Simulation summary

DFT-PBEsol gives AlScO3 (No. 140) (remark: doubtful) a harmonic average of the effective mass of holes over crystal directions of 1.093 m_0.
rev-vdW-DF2 predicts that InCuAg2 (No. 156) (+2.25% shear strain between [11-20] and [0001]) has a calculated bandgap of 0.00 eV.
vdW-DF-cx predicts that Mg3Cd2O5 (I4/mmm) (-1.2% biaxial strain in the (100) plane) has a calculated bandgap of 0.95 eV.
HSE06@PBE predicts that zinc-blende ZnS (F-43m) (-1.6% uniaxial strain along [110]) has a calculated bandgap of 3.10 eV. Experiment gives unstrained ZnS (zinc-blende, F-43m) a band gap of 3.67 eV (298 K, direct, optical absorption).
PW91 predicts that α-Sn (Fd-3m) (remark: doubtful) has a DOS within ~0.2 eV of E_F of 0.084 states/eV per atom.
DFT-PBE predicts that ordered Sn0.5Si0.5Pb2 (No. 156) (at 3 GPa) has a calculated bandgap of 0.00 eV.
BLYP predicts that a two-dimensional (2D) nanosheet of PtSnS4 (+3% uniaxial strain along a shortest lattice vector, other dimensions held) has a calculated bandgap of 1.27 eV.
PW91 predicts that TiMoSi2 (No. 187) has a cell volume per atom of 15.1 Å³ per atom.
PET-OMat-S (machine-learned potential) gives Al2YN3 (No. 164) a cell volume per atom of 10.5 Å³ per atom.
DFT-PBE predicts that AlB2N3 (No. 44) (+0.75% shear strain between [010] and [001]) has a calculated bandgap of 3.07 eV.
DFT-r2SCAN predicts that SrTi2SnO6 (P4/mmm) has a cell volume per atom of 12.0 Å³ per atom.
RPBE gives a two-dimensional (2D) nanosheet of MoO2 (+2% biaxial strain in its plane) an ionisation energy of 6.43 eV.
DFT-HSE06 predicts that MoSn2 (P6222) (+0.8% biaxial strain in the (0001) plane) (remark: doubtful: the step to a band edge, which was taken from another method's bands, may not hold here) has a calculated bandgap of 0.70 eV.
DFT-r2SCAN gives a two-dimensional (2D) nanosheet of PbSe an ionisation energy of 4.50 eV.
DFT-PBEsol gives SnZn2GeO6 (No. 146) (+1.5% biaxial strain in the (10-10) plane) a harmonic average of the effective mass of holes over crystal directions of 2.392 m_0, a total energy per atom referenced to zero strain of 4.512 meV per atom and an average in-plane stress (tensile positive) of 4.808 GPa.
GFN1-xTB (tight binding) predicts that MoW3S4Se4 (No. 156) (-3% biaxial strain in the (0001) plane) has a cell volume per atom of 17.1 Å³ per atom.
DFT-PBEsol predicts that NbScSi2 (No. 31) (+2.4% biaxial strain in the (010) plane) has a total energy per atom referenced to zero strain of 15.41 meV per atom and an average in-plane stress (tensile positive) of 6.346 GPa.
DFT-r2SCAN predicts that VIr3 (I4/mmm) has a cell volume per atom of 13.9 Å³ per atom. As measured, VIr3 (Pm-3m) has a volume of 13.83 Å³/atom (diffraction).
DFT-PBE predicts that ZnTe (No. 216) (+2.4% biaxial strain in the (001) plane) (remark: doubtful) has an average high-frequency dielectric constant of 9.336. In experiments on unstrained ZnTe (F-43m), the electronic permittivity is 7.28 (300 K).
DFT-r2SCAN gives a two-dimensional (2D) nanosheet of ZrSSe (on the lattice of SnSSe) (remark: doubtful) a CBM effective mass of 0.49 m_0.
HSE03 predicts that InSc2YN4 (No. 139) has a calculated minimum direct band gap of 1.540 eV.
PET-OMat-S (machine-learned potential) predicts that Zr2Ti2Ge3Si5 (C2) has a formation enthalpy of -0.48 eV per atom.
SevenNet-0 (machine-learned potential) predicts that Ta5TiC3Si3 (Cm) has a formation enthalpy of -0.52 eV per atom.
DFT-PBEsol predicts that InGaO3 (R3c) (on the lattice of ScGaO3) has a calculated minimum direct band gap of 2.045 eV. When unstrained InGaO3 (β-Ga2O3 type, C2/m) is measured, the band gap is 3.3 eV (approximate).
HSE03 predicts that h-ScN (No. 194) has a calculated minimum direct band gap of 2.043 eV. Experimentally, ScN (rock-salt, Fm-3m) has a smallest direct gap of 2.1 eV.
DFT-PBE predicts that LaB6 (No. 221) has a minimum optical phonon frequency ω_min at the Γ point (imaginary modes negative) of 181.5 1/cm.
HSE06@PBE gives h-BN (No. 194) (+2.4% uniaxial strain along [11-20], other dimensions held) a calculated minimum direct band gap of 4.697 eV. In experiments on BN (hexagonal (h-BN), P63/mmc), the smallest direct gap is 6.45 eV (film, doped, 300 K, photocurrent excitation spectroscopy).
DFT-PBE gives Rh3Mn6Lu2C6 (No. 191) a cell volume per atom of 11.7 Å³ per atom.
PBE0@PBE predicts that NbTaNa2O6 (No. 99) has a calculated bandgap of 4.29 eV.
LAK predicts that rock-salt InN (No. 225) has a cell volume per atom of 13.0 Å³ per atom. Experimentally, InN (P63mc) has a volume of 15.39 Å³/atom (diffraction).
DFT-PBEsol predicts that BiCuCs2F6 (No. 225) has a cell volume per atom of 18.1 Å³ per atom.
GW (G0W0 from PBE) predicts that AlGaCu2O4 (No. 164) has a calculated bandgap of 2.56 eV. In the lab, CuAl0.5Ga0.5O2 (alloy, R-3m) shows a band gap of 2.84 eV (optical absorption).